[DFT-PBE] TaZrSiGe in Pmm2, pressure: 8 GPa: computed band gap = 0.00 eV
[DFT-PBE] Cu-Cd compound Cu3Cd in Pmmm: computed band gap = 0.00 eV
[rev-vdW-DF2] hexagonal GST-147 in P-3m1 (remark: doubtful: the gap is so narrow that the bands may be crossed or inverted): computed band gap = 0.11 eV; vs expt.: GeSb4Te7 (amorphous): optical gap = 0.5 eV (film, optical transmission)
[GW (G0W0 from PBE)] ordered Mg0.5Zn0.5O in P4/mmm, under biaxial strain of +1.5% in the (001) plane: computed band gap = 2.96 eV; vs expt.: Mg0.5Zn0.5O (alloy): band gap = 4.5 eV (film)
[PBE+D3] Mg2ZnCdO4 (magnesium zinc cadmium oxide) in P-4m2, ε_[110] = -1%, uniaxial: computed band gap = 1.45 eV
[MS2] ordered W0.375Mo0.625N in P3m1, pressure: 6 GPa: computed band gap = 0.00 eV
[r²SCAN+rVV10] Al2Ru in Fm-3m: computed band gap = 0.00 eV; vs expt.: Al2Ru (Fddd): band gap = 0.3 eV (polycrystal, 95% dense, Arrhenius fit of resistivity above 500 K)
[GW (G0W0 from PBE)] 2H-gallium phosphide: computed band gap = 2.05 eV; vs expt.: GaP (P63mc): band gap = 2.19 eV (nanostructure, film, 10 K, photoluminescence excitation)
[r²SCAN+rVV10] 3R-molybdenum ditelluride in R3m: computed band gap = 0.92 eV; vs expt.: MoTe2 (2H, P63/mmc): band gap = 1.0 eV
[GW (G0W0 from PBE)] wurtzite silicon carbide, ε_[0001] = +1%, uniaxial: computed band gap = 3.05 eV; vs expt.: unstrained SiC (2H, P63mc): band gap = 3.2 eV
[SCAN] BaH2 in Fm-3m: computed band gap = 1.48 eV
[HSE06@PBE] K2PdC2 (potassium palladium carbide) in P-3m1, at the lattice parameters of Rb2PdC2: computed band gap = 2.17 eV; vs expt.: K2PdC2 (P-3m1): optical gap = 2.55 eV (at the absorption edge's inflection point, at an unstated temperature, by diffuse reflectance, on a powder)
[DFT-PBE] GaYO3 in R-3c, on the lattice of GaInO3: computed band gap = 4.05 eV
[HSE06@PBE] Sn3Si2GeO12 in P2: computed band gap = 3.67 eV
[GLLB-SC] InZnSiN3 in Cc, +2.4% biaxial strain in the (001) plane: computed band gap = 2.65 eV
[RPBE] Li6CSe in P-6m2, at 3 GPa: computed band gap = 0.00 eV
[mBJ] Mg2Zn4SSe5 in P3m1: computed band gap = 2.90 eV
[mBJ] β-quartz silica, under biaxial strain of -0.5% in the (0001) plane: computed band gap = 8.41 eV; vs expt.: unstrained SiO2 (phase not stated): band gap = 9.0 eV (indirect)
[GFN1-xTB (tight binding)] WSSe in P-3m1, +3% shear, axes [1-100] and [11-20]: computed band gap = 1.45 eV; vs expt.: WSSe (P3m1): optical gap = 1.9 eV (film, 1 layer, 0 K, photoluminescence)
[DFT-r2SCAN] VNbCN in R3m, -1.6% biaxial strain in the (0001) plane: computed band gap = 0.00 eV
[DFT (LDA)] SnMoS4 (tin molybdenum sulfide) in P-6m2 (remark: doubtful: the gap is so narrow that the bands may be crossed or inverted): computed band gap = 0.02 eV
[GFN1-xTB (tight binding)] ordered MoS0.5Se1.5 in Imm2, +2% (010) biaxial strain, out-of-plane dimension fixed (remark: doubtful: it relaxed to a cell whose proportions differ from the given one's by over 8%): computed band gap = 0.63 eV
[PBE0] VSeO4 in P2_1/c, ferromagnetic (010) sheets with alternating magnetization: computed band gap = 4.15 eV
[GW (G0W0 from PBE)] ferroelectric LiNbO3 in R3c: computed band gap = 5.02 eV; vs expt.: band gap = 4.0 eV (approximate value)
[PBE0@PBE] Zn3WN4 (zinc tungsten nitride) in Pmn2_1, under biaxial strain of -2.4% in the (100) plane: computed band gap = 4.79 eV; vs expt.: unstrained Zn3WN4 (Pmn21): band gap = 4.0 eV (powder, diffuse reflectance)
[DFT (LDA)] Pt3SeS5 in P3m1: computed band gap = 0.00 eV
[DFT-HSE06] MoSn3S8 (molybdenum tin sulfide) in Pm: computed band gap = 0.00 eV
[DFT-PBE] Ba2ZrTiO6 (barium zirconium titanium oxide) in P4/mmm, pressure: 10 GPa: computed band gap = 1.89 eV; vs expt.: Ba2ZrTiO6 (alloy, Pm-3m) at ambient pressure: band gap = 3.3 eV (diffuse reflectance)
[BLYP] NbNaO2S in P4/mmm, pressure: 15 GPa: computed band gap = 0.85 eV
[HSE03] YScGaN3 (yttrium scandium gallium nitride) in P3m1: computed band gap = 1.61 eV
[WC] tetradymite-type Sb2SeTe2 in R-3m: computed band gap = 0.00 eV; vs expt.: band gap = 0.34 eV (296 K, optical transmission)
[DFT-r2SCAN] Ta2Nb2TiC5 in Cm: computed band gap = 0.00 eV